Simulation summary

Sn₂HfTiO₆ (P4/mmm, tetragonal) by PBEsol -> E_f -2.41 eV/atom
RhCo₆Ni (Pm, monoclinic) by TPSS -> mean density of states in a window of roughly ±0.2 eV centred on EF 1.098 states/eV per atom, spin polarization near EF -63.44 %, maximum site-projected spin moment 1.736 μ_B
Ti₂Ni (Fd3̄m, cubic) by r2SCAN -> mean density of states in a window of roughly ±0.4 eV centred on EF 1.299 states/eV per atom
Mg₂ZnO₃ (P3̄m1, trigonal), under uniaxial strain of +0.8% in the [0001] direction by r2SCAN -> CBM effective mass 0.33 m0
chalcopyrite CuAlSe₂ by PBEsol -> calculated density 4.833 g/cm^3, average nearest-neighbor distance ⟨dNN⟩ 2.398 angstrom, length of lattice vector a 5.562 angstrom, c 11.04 angstrom, mean distance d_avg of the 4 nearest atoms from the Se site 2.402 angstrom [observed: density 4.7 g/cm³ (chalcopyrite), a = 5.604, c = 10.977 Å (chalcopyrite)]
Ru₂Ni (Fm3̄m, cubic), using the Fe₂Ni cell parameters by revPBE -> mean density of states in a window of roughly ±0.2 eV centred on EF 1.657 states/eV per atom, Fermi velocity averaged over the Fermi surface 3.424 10⁵ m/s, maximum site-projected spin moment 0.000 μ_B
TiO₂ (P4₂/nmc, tetragonal) by r2SCAN0 -> computed band gap 5.09 eV [observed: TiO2 (anatase, I41/amd): band gap 3.2 eV (bulk value)]
AgCu₅Sb₂ (Amm2, orthorhombic), +1% (001) biaxial strain by PBE -> length of lattice vector a 4.249 angstrom, cell length b 5.775 angstrom, c 10.62 angstrom, calculated density 8.525 g/cm^3, average nearest-neighbor distance ⟨dNN⟩ 2.623 angstrom, shortest Sb–neighbor distance in the first coordination shell 2.742 angstrom
LaScSi₂O₇ (C2, monoclinic), using the YScSi₂O₇ cell parameters by PW91 -> computed min. direct gap 5.243 eV
PbSn (P3m1, trigonal) by PBE -> mean density of states in a window of roughly ±0.2 eV centred on EF 0.454 states/eV per atom
AuIn₂Sb₂ (P3̄m1, trigonal) by PBE -> E_f 0.10 eV/atom
InNbC₂ (P6₃mc, hexagonal) by PET-OMat-S+D3(BJ) (machine-learned potential) -> elastic constant C44 26.56 GPa, Poisson's ratio (Voigt–Reuss–Hill average) 0.373, longitudinal sound velocity vl (polycrystalline) 5.595 km s⁻¹, polycrystalline transverse sound velocity 2.518 km s⁻¹, Debye temperature (elastic) 340.2 K
WSiC₂ (P6₃mc, hexagonal), +1.5% (0001) biaxial strain by PBE -> atomic volume 12.0 Å³ per atom
HfO₂ (P4₂/nmc, tetragonal), -1% (001) biaxial strain by PW91 -> atomic volume 11.1 Å³ per atom [observed: unstrained HfO2 (P21/c): volume 11.53 Å³/atom (diffraction)]
Pd₂Ni₃ (C2/m, monoclinic), spin-unpolarized by PBE -> atomic volume 12.7 Å³ per atom
PtPdNi₂Si₄ (Pm, monoclinic), +0.8% (001) biaxial strain by PBEsol -> atomic volume 13.5 Å³ per atom
orthorhombic PtSi (Pnma, orthorhombic), under uniaxial strain of +3% in the [100] direction by RPBE -> computed band gap 0.00 eV [observed: unstrained PtSi (B31, Pnma): band gap 0 eV (a metal, no gap)]
VGe₂Bi (R3m, rhombohedral) by rev-vdW-DF2 -> E_f 0.27 eV/atom
InAl5N6 (P3m1) by GW (G0W0@PBE) -> computed min. direct gap 2.713 eV
Sc₅GaN₆ (P4/mmm, tetragonal), using the Sc₅InN₆ cell parameters by r2SCAN -> computed band gap 0.57 eV
HfTiNbN₃ (P3m1, trigonal), -1.6% (0001) biaxial strain by r2SCAN -> computed band gap 0.00 eV
RuCo₃Si₄ (R3, rhombohedral), (0001) plane strained biaxially by +2%, remaining dimensions unchanged by r2SCAN+rVV10 -> magnetic moment per atom 0.28 μB/atom
Ba₂SrTi₃O₉ (Cm, monoclinic) by PBEsol -> CBM effective mass 0.72 m0
TaVW₂ (Pmmm, orthorhombic) by PBEsol -> K0 268 GPa
Fe₂PtPd (I4/mmm, tetragonal) by PET-OMat-S (machine-learned potential) -> K0 64 GPa
Mo₂SSe₃ (P3m1, trigonal), +0.75% (0001) biaxial strain by PBE+D3(BJ) -> computed band gap 0.65 eV
AlB2-type MgB₂ by r2SCAN -> atomic volume 9.5 Å³ per atom [observed: volume 9.68 Å³/atom (diffraction)]
SnSiO4 (P-421m) by PBEsol -> calculated density 5.888 g/cm^3, average nearest-neighbor distance ⟨dNN⟩ 1.835 angstrom, length of lattice vector a 4.474 angstrom, c 5.940 angstrom, mean distance d_avg of the 6 nearest atoms from the Sn site 2.043 angstrom
ScAlP₂ (P3m1, trigonal) by PBEsol -> computed min. direct gap 1.719 eV
AlGa₂P₂As (I4̄m2, tetragonal) by PBE -> elastic constant C13 51.29 GPa, elastic constant C33 108.0 GPa, elastic constant C44 59.50 GPa
α-CsPbI₃ (Pm3̄m, cubic), pressurized to 2 GPa by HSE06@PBE -> computed band gap 1.44 eV
cubic SrHfO3 (Pm-3m) by LDA -> Voigt–Reuss–Hill shear modulus 115.3 GPa, Young's modulus E in the Hill approximation 288.1 GPa, elastic constant C11 412.4 GPa, elastic constant C12 81.17 GPa, elastic constant C44 90.14 GPa [observed: SrHfO3 (orthorhombic perovskite, Pnma): shear modulus 87.9 GPa (ceramic, 298 K, 91% dense, ultrasonic pulse-echo), Young's modulus 220 GPa (ceramic, 298 K, 91% dense, ultrasonic pulse-echo)]